DFT results

TPSS gives TaRu (P4/mmm) (+1% biaxial strain in the (100) plane) a DOS within ~0.2 eV of E_F of 1.010 states/eV per atom, an average Fermi velocity of 4.848 10⁵ m/s, an E(ε) − E(0) of 3.503 meV/atom and an average in-plane stress (tensile positive) of 3.816 GPa.

rSCAN gives TaRuCo₂ (P4/mmm, No. 123) (+2.4% strain along [100], no Poisson relaxation) a theoretical band gap E_g of 0.00 eV.

MACE-MPA-0 (machine-learned potential) predicts that SrScAlSe₄ (P4/nbm, No. 125) has a bulk modulus B of 28 GPa.

PET-OMat-S (machine-learned potential) predicts that PdFeO2 (R-3m) has a stiffness matrix element C44 of 41.95 GPa, a Poisson's ratio from the Hill-averaged bulk and shear moduli of 0.309, a polycrystalline P-wave velocity of 5.896 km/s, a transverse sound velocity v_t of the polycrystalline aggregate of 3.102 km/s and a θ_D from the mean sound velocity of 450.6 K.

PBEsol gives GdNiSn4Ge2 (R-3m) a DOS within ~0.2 eV of E_F of 0.470 states/eV per atom, a spin polarization ratio near the Fermi energy of -25.35 % and a largest atomic spin magnetic moment of 6.743 μB.

HSE12 gives CaSn₂Bi₂ (P6₃/mmc, No. 194) a theoretical band gap E_g of 0.00 eV.

PET-OMat-S (machine-learned potential) predicts that YCuSTe (P21/c) has a Hill shear modulus of 27.55 GPa, an E_Hill of 71.75 GPa, a Poisson's ratio from the Hill-averaged bulk and shear moduli of 0.302, a polycrystalline P-wave velocity of 4.059 km/s, a transverse sound velocity v_t of the polycrystalline aggregate of 2.161 km/s and a θ_D from the mean sound velocity of 256.7 K.

r2SCAN predicts that ordered Ir₂Si₀.₅Ge₀.₅ (Pmn2₁, No. 31) has a DOS within ~0.4 eV of E_F of 0.482 states/eV per atom, a Hill shear modulus of 105.8 GPa, an E_Hill of 282.6 GPa, a Poisson's ratio from the Hill-averaged bulk and shear moduli of 0.336, a polycrystalline P-wave velocity of 4.960 km/s and a transverse sound velocity v_t of the polycrystalline aggregate of 2.468 km/s.

PBEsol predicts that Sc₂BiSb (P3m1, No. 156) (12% unlike-species pairs, P3m1 ordering) has a theoretical band gap E_g of 0.00 eV.

PBEsol gives Sc₄P₂SbAsO₁₆ (Immm, No. 71) (uniaxial strain ε = -1.2% along [010]) a median of the optical transition energies of 8.325 eV, an E(ε) − E(0) of 1.841 meV/atom and a uniaxial stress (tension positive) of -4.317 GPa.

PBEsol gives Tl2AsBi (I-42d) (+2.4% biaxial strain in the (110) plane) a theoretical band gap E_g of 0.00 eV.

HSE06 predicts that Pt₃Tl₂SeS (R3m, No. 160) (remark: doubtful: it includes the strain energy of another functional's geometry) has an E_f of -0.34 eV atom⁻¹.

PBEsol gives B₆As₅Sb (Pm, No. 6) (ε_biax = -2% in the (100) plane) a cell volume per atom of 13.9 Å³/atom.

HSE06 predicts that RuF₂Br₂ (Cmmm, No. 65) (remark: not the ground state) has a net magnetization of 0.40 μ_B/atom.

r2SCAN gives MoN (P63/mmc) (+1.6% uniaxial strain along [1-100]) a DOS within ~0.2 eV of E_F of 0.365 states/eV per atom, an E(ε) − E(0) of 4.160 meV/atom and a uniaxial stress (tension positive) of 8.217 GPa.

PBEsol gives SrZrN2 (I-42d) a directional harmonic mean hole mass ⟨1/m_h*⟩⁻¹ of 1.104 m0.

MACE-MPA-0 (machine-learned potential) gives BaCaTaNbO₆ (F-43m, No. 216) (+3% strain along [001], no Poisson relaxation) an E(ε) − E(0) of 11.18 meV/atom and a uniaxial stress (tension positive) of 8.242 GPa.

r2SCAN gives UHg2 (P6/mmm) a cell volume per atom of 23.2 Å³/atom. Measurements on UHg2 (P6/mmm) find a volume of 23.00 Å³/atom (diffraction).

rev-vdW-DF2 gives Sb3Ga3N5As (P3m1) (+1% biaxial strain in the (0001) plane, other dimensions held) a DOS within ~0.4 eV of E_F of 0.257 states/eV per atom, an E(ε) − E(0) of 2.277 meV/atom and an average in-plane stress (tensile positive) of 2.167 GPa.

HSE06 gives ZrSnSe₂Te₂ (P2/m, No. 10) a theoretical band gap E_g of 0.00 eV.

r²SCAN-L gives Hf2MoCoIr2Si3 (Amm2) (remark: doubtful: it includes the strain energy of another functional's geometry) an E_f of -0.80 eV atom⁻¹.

HSE06 gives ordered In₀.₅Ga₀.₅F₃ (R-3, No. 148) a theoretical band gap E_g of 6.85 eV.

HSE06 gives Mo₃B₄ (Immm, No. 71) an E_f of -0.45 eV atom⁻¹.

HSE06 gives CrPtGa (P3m1, No. 156) (remark: doubtful: the cell is unstable against strain in DFT) a bulk modulus B of 142 GPa.

MACE-MPA-0 (machine-learned potential) predicts that Sr₂CaIrS₆ (P2₁/c, No. 14) has a Hill shear modulus of 17.45 GPa, an E_Hill of 46.52 GPa, a Poisson's ratio from the Hill-averaged bulk and shear moduli of 0.333, a polycrystalline P-wave velocity of 4.024 km/s, a transverse sound velocity v_t of the polycrystalline aggregate of 2.015 km/s and a θ_D from the mean sound velocity of 236.1 K.

OFR2 predicts that HfMnRhNi (F-43m) has a net magnetization of 1.12 μ_B/atom.

HSE06 predicts that RbLi₂BrCl₂ (Immm, No. 71) (uniaxial strain ε = +0.8% along [010]) has an average electron effective mass of 0.40 m0.

SCAN+rVV10 predicts that CsNbO₃ (P4mm, No. 99) has a cell volume per atom of 17.7 Å³/atom. In experiments on CsNbO3 (P21/c), the volume is 18.67 Å³/atom (diffraction).

PBEsol gives Ca₈InN₄ (R-3m, No. 166) (remark: doubtful: the average over energy may be far from the value at the Fermi level itself, and can even change the other way) a DOS within ~0.4 eV of E_F of 0.393 states/eV per atom.

LAK gives La₂NiSnO₆ (P4/mmm, No. 123) a net magnetization of 0.20 μ_B/atom.

SevenNet-0+D3(BJ) (machine-learned potential) gives CdGa₂AsPO₇ (R3, No. 146) a cell volume per atom of 14.7 Å³/atom.

MACE-MPA-0 (machine-learned potential) gives ZnBi₂O₆ (C2, No. 5) a cell volume per atom of 14.0 Å³/atom.